Calculated properties

Q: What does GGA-PBEsol give for Ba2PbGeO6 in P4/mmm, no. 123 (lattice parameters set to Ba2PbSnO6 values)?
A: The calculated E_gap is 0.00 eV.

Task: estimate the GGA-PBEsol result for Ba2BiNbO6 in P4/mmm (at 2.5 GPa).
Answer: density of states N(E) averaged over approximately E_F ± 0.2 eV 0.136 states/eV per atom

Task: estimate the GGA-PBE result for Li6TeO6 (lithium orthotellurate) in R-3, no. 148 (under biaxial strain of +2.4% in the (0001) plane).
Answer: mean biaxial stress (tension positive) 3.085 GPa

Task: estimate the GGA-PBE result for FeO (iron monoxide) in Fm-3m, no. 225 (initial structure: rock salt).
Answer: calculated E_gap 0.00 eV

Q: What does PBE+D4 give for HgAs2O6 in P-31m, no. 162?
A: The calculated E_gap is 0.56 eV.

Q: What does GGA-PBEsol give for Nd2CoO4 in Fmmm, no. 69 (remark: not the ground state)?
A: The unit-cell edge length a is 5.213 Å, the lattice parameter b is 5.273 Å, the c-axis length is 12.29 Å, the theoretical density is 8.092 g cm⁻³ and the average nearest-neighbor distance ⟨d_NN⟩ is 2.066 Å.

Q: What does PET-OMAD-S (machine-learned potential) give for YAg2 in I4/mmm, no. 139?
A: The formation enthalpy is -0.34 eV per atom.
As measured, YAg2 (I4/mmm) has a formation enthalpy of -0.2757 eV/atom (high-temperature direct synthesis calorimetry).

Task: estimate the GGA-PBEsol result for SrMnPb2 in P4/nmm, no. 129.
Answer: calculated E_gap 0.00 eV

Q: What does RPBE give for MnCdTe2 in P-3m1, no. 164?
A: The density of states N(E) averaged over approximately E_F ± 0.2 eV is 0.130 states/eV per atom, the spin polarisation near the Fermi level is 50.67 % and the largest atomic spin magnetic moment is 4.592 Bohr magnetons.

Q: What does GGA-PBEsol give for La2CH in R-3m, no. 166?
A: The theoretical density is 6.387 g cm⁻³, the average nearest-neighbor distance ⟨d_NN⟩ is 2.632 Å, the unit-cell edge length a is 3.743 Å, the c-axis length is 18.69 Å and the H-site bond length averaged over the 6 nearest neighbours is 2.734 Å.

Task: estimate the PET-OMAD-S (machine-learned potential) result for HfZrO4 (hafnium zirconate) in Pc, no. 7 (under biaxial strain of -0.8% in the (001) plane).
Answer: energy relative to the unstrained structure 1.794 meV atom⁻¹ and mean biaxial stress (tension positive) -3.176 GPa

Q: What does SCAN give for MgZnHgTe3 in Imm2, no. 44?
A: The hole effective mass (harmonic mean over directions) is 0.198 m0.

Task: estimate the PET-OMAD-S (machine-learned potential) result for Zr5Sn3O in P6_3/mcm, no. 193 ([0001]–[1-100] shear strain: +2.25%).
Answer: energy relative to the unstrained structure 1.475 meV atom⁻¹ and shear stress 1.215 GPa

Q: What does PBE+D2 give for Sr2ZrTiO6 in I4/m, no. 87?
A: The calculated E_gap is 2.74 eV.

Q: What does GGA-PBE give for Ga2AlAs2Sb in I-4m2, no. 119?
A: The formation enthalpy is -0.30 eV per atom.

Task: estimate the r2SCAN meta-GGA result for K4SbTaO6 in P3, no. 143.
Answer: electron band mass 1.32 m0

Q: What does r2SCAN+rVV10 give for CoNi3GeSi3 in Pm, no. 6 ((010) in-plane biaxial strain of +3%, no out-of-plane cell relaxation)?
A: The density of states N(E) averaged over approximately E_F ± 0.2 eV is 0.298 states/eV per atom.

Q: What does DFT-LDA give for ZrNbTi2Si4 in Cmmm, no. 65?
A: The density of states N(E) averaged over approximately E_F ± 0.2 eV is 0.577 states/eV per atom.

Task: estimate the GW (G₀W₀@PBEsol) result for orthorhombic tridymite (silicon(IV) oxide) in C222_1, no. 20 (uniaxial strain ∥ [010]: +4.5%).
Answer: calculated direct band gap 8.640 eV
In experiments on unstrained SiO2 (P42/mnm), the optical gap is 8.75 eV (single crystal, 290 K, optical absorption threshold).

Q: What does GGA-PBE give for WGeSi in Cmcm, no. 63 (remark: doubtful)?
A: The density of states N(E) averaged over approximately E_F ± 0.2 eV is 0.144 states/eV per atom.

Task: estimate the PBEsol+D3(BJ) result for In4SeS3 in Pm, no. 6 (remark: doubtful: it includes the strain energy of another functional's geometry).
Answer: formation enthalpy -0.58 eV per atom

Task: estimate the SCAN result for theta-aluminum(III) oxide (under biaxial strain of +1.6% in the (001) plane).
Answer: electron band mass 0.38 m0

Q: What does GGA-PBE give for Hg2SSe in P3m1, no. 156?
A: The mean atomic volume is 28.9 Å3/atom.

Task: estimate the GGA-PBEsol result for Ge2SeTe in P4/mmm.
Answer: Hill-averaged shear modulus G_H 46.89 GPa, polycrystalline Young's modulus (Hill) 112.2 GPa, elastic tensor component C11 123.5 GPa, elastic tensor component C12 62.33 GPa, elastic tensor component C13 0.49 GPa and elastic tensor component C33 181.1 GPa

Q: What does PET-OMat-S+D3(BJ) (machine-learned potential) give for Zn2NCl in R3m, no. 160?
A: The mean atomic volume is 16.6 Å3/atom.

Q: What does GGA-PBEsol give for HfSnO4 in Cmmm, no. 65?
A: The bulk modulus K is 209 GPa.

Task: estimate the GGA-PBEsol result for spinel LiV2O4.
Answer: mean atomic volume 9.7 Å3/atom
As measured, LiV2O4 (Fd-3m) has a volume of 10.00 Å³/atom (295 K, diffraction).

Q: What does GGA-PBEsol give for CaMnSSe in Cm, no. 8 (uniaxial strain ∥ [100]: +1.6%)?
A: The mean atomic volume is 20.7 Å3/atom.

Q: What does r2SCAN meta-GGA give for inverse spinel magnesium gallium oxide in Imma, no. 74 (uniaxial strain ∥ [010]: -2.4%, transverse dimensions constant)?
A: The electron band mass is 0.29 m0.

Q: What does PBE+D3(BJ) give for PbTiN2 in P3m1, no. 156?
A: The mean atomic volume is 17.1 Å3/atom.

Q: What does revTPSS give for Mg5Zn3S4Se4 in Cm, no. 8 (lattice parameters set to Cd5Zn3S4Se4 values)?
A: The electron band mass is 0.19 m0.

Task: estimate the PET-OMat-S (machine-learned potential) result for Ga3As2Sb in P3m1 (on the lattice of In3As2Sb).
Answer: bulk modulus K 17 GPa